Simulation summary

PET-OMat-S+D3(BJ) (machine-learned potential) gives a Va_Zr[0] center in ordered ZrBr1.5Cl1.5 (space group #189) (24 atoms per supercell, pure elements as reference) a formation energy of 1.2 eV.
r2SCAN gives the (010) surface of PtPd5GeSi2 (space group Amm2) (16.7 Å film) a density of electronic states g(E) within roughly 0.2 eV on either side of the Fermi level of 0.206 states/eV per atom.
r2SCAN predicts that a Va_S[0] center in Zr4InC2S (space group #187) (periodic cell with 32 atoms) has a density of electronic states g(E) within roughly 0.4 eV on either side of the Fermi level of 0.282 states/eV per atom.
PBEsol gives the MgBeZn2Te4 (11-20) surface (space group #156) (4.2 Å thick film) a calculated band gap of 2.9 eV.
r2SCAN gives the Pd3Ag2Sn (010) surface (space group #65) (12.3 Å thick film) an electron work function of 4.4 eV.
PBEsol predicts that a (100) film of AuCu2Zn (approx. thickness 8 Å, Pd instead of the outermost Au) (remark: doubtful) has a density of electronic states g(E) within roughly 0.2 eV on either side of the Fermi level of 0.403 states/eV per atom.
r²SCAN+D3(BJ) predicts that a Va_Se[0] center (site 1 of 3) in Hf2Ta2S5Se3 (space group #156) (periodic cell with 36 atoms) (remark: doubtful: the cell's symmetry or starting geometry may have kept it from a lower structure) has an average outward relaxation of the first-neighbor shell around the defect of 0.242 Å and a maximum atomic displacement in the host lattice of 0.266 Å.
MACE-MPA-0 (machine-learned potential) gives Cs2TaBr6 (space group #225) a lowest q = 0 optical phonon frequency ν_opt (minus sign if imaginary) of 28.98 1/cm.
vdW-DF2 predicts that the Ti2CrZn (110) surface (space group #123) (6.5 Å thick film) has an electron work function of 3.8 eV.
mBEEF gives Fe substituting for Sn in ilmenite-type ZnSnO3 (space group R-3) (1 in 8) (remark: doubtful: the run may have ended in a false, metastable or unconverged electronic or spin state) a total magnetization of the cell of 2 μ_B and a maximum spin magnetic moment on a single atom of 1.779 μ_B.
PBEsol gives a Nb_V center (site 2 of 2) in V3Mo8 (space group #12) (1 out of 9) a density of electronic states g(E) within roughly 0.4 eV on either side of the Fermi level of 0.572 states/eV per atom.
PET-OMat-S (machine-learned potential) predicts that a neutral Se-on-S antisite in Ge4SSe3 (space group Pc) (32-atom cell, from the pure elements) (remark: doubtful: it includes the strain energy of another functional's geometry) has a formation energy of 0.1 eV.
Measurements on SrMnGe (P4/nmm) find an ordered moment of 3.29 μB (for Mn, at a low temperature, by neutron diffraction). PBEsol gives SrMnGe (space group #129) a density of electronic states g(E) within roughly 0.2 eV on either side of the Fermi level of 0.661 states/eV per atom, a spin polarization near the Fermi level of -28.84 % and a maximum spin magnetic moment on a single atom of 2.287 μ_B.
r2SCAN gives the Fr2NaInF6 (110) surface (space group #225) (6.4 Å thick film) a conduction band minimum below the vacuum level of 2.0 eV.
PBEsol gives Mg3Y3CuZnGa (space group #143) a density of electronic states g(E) within roughly 0.4 eV on either side of the Fermi level of 0.769 states/eV per atom.
PBEsol predicts that Bi substituting for Sb (site 3 of 3) in Mo2Sb3 (space group C2/m) (1 in 18) (remark: doubtful: the average over energy may be far from the value at the Fermi level itself, and can even change the other way) has a density of electronic states g(E) within roughly 0.4 eV on either side of the Fermi level of 0.490 states/eV per atom.
r2SCAN predicts that VWSn (space group I4/mmm) has a density of electronic states g(E) within roughly 0.4 eV on either side of the Fermi level of 0.769 states/eV per atom.
PBEsol predicts that Y2IrIn (space group #123) has a lowest q = 0 optical phonon frequency ν_opt (minus sign if imaginary) of 79.50 1/cm.
HISS gives a (100) film of Th2NSbO (approx. thickness 10 Å, Zr instead of the outermost Th) an electron work function of 3.5 eV.
r2SCAN gives a (10-10) film of MgY3N (~8 Å thick ({211} of the parent cubic lattice), outermost Y replaced by Sc) a density of electronic states g(E) within roughly 0.2 eV on either side of the Fermi level of 0.859 states/eV per atom.
PET-OMat-S (machine-learned potential) gives a Nb_Hf center in a sheet of HfZrS2Te2 (1 out of 6) a ΔE_sub of 1.6 eV.
r2SCAN predicts that a Pb_Li center (next to 6 Cl) in ordered LiCl0.75Br0.25 (space group #221) (1 out of 32) has a reflectivity R(λ = 589 nm) of 9.141 %, an index of refraction n for 589 nm light of 1.866, an extinction coefficient κ (λ = 589 nm) of 0.019, an index of refraction n for 193 nm light of 2.110 and an extinction coefficient κ (λ = 193 nm) of 0.237.
PET-OMAD-S (machine-learned potential) predicts that CuAg5Al9 (space group C2) has an E_f of -0.1 eV atom⁻¹.
PBEsol predicts that the CoGa2Al6 (10-10) surface (space group #189) (5.9 Å thick film) has a surface energy γ of 1.1 J/m².
HISS gives a P_S center (site 4 of 7) in NbW3S7Te (space group #156) (1 out of 21) a density of electronic states g(E) within roughly 0.4 eV on either side of the Fermi level of 0.264 states/eV per atom.
LC-ωPBE gives a Va_Se[0] center (next to 2 Cd and 2 Zn) in Cd3Zn4Se7 (space group #146) (periodic cell with 28 atoms) a calculated maximum bandgap in the neighbourhood of the Fermi energy of 6.266 eV and a calculated energy separation between the highest filled and lowest empty states of 6.266 eV.
BEEF-vdW predicts that a Va_Au[0] center (next to 1 Ag and 6 Ba) in Ba6PdAu2Ag (space group #146) (30 atoms per supercell, pure elements as reference) (remark: doubtful: it includes the strain energy of another functional's geometry) has a formation energy of 1.7 eV.
r2SCAN predicts that Co8Al3Si5 (space group #1) has a calculated band gap of 0.0 eV.
HSE06 predicts that Ti substituting for Ba in BaCu2O2 (space group I41/amd) (25% Ti) (remark: doubtful) has a calculated maximum bandgap in the neighbourhood of the Fermi energy of 0.688 eV.
HSE06 predicts that the YScPd (001) surface (space group #62) (4.2 Å thick film) has a density of electronic states g(E) within roughly 0.2 eV on either side of the Fermi level of 0.471 states/eV per atom.
PBEsol gives the (110) surface of RaF2 (space group Fm-3m) (6.7 Å film) a conduction band minimum below the vacuum level of 0.9 eV.
r2SCAN gives the GaAl3AsSb3 (11-20) surface (space group #156) (8.5 Å thick film) a surface energy γ of 0.5 J/m².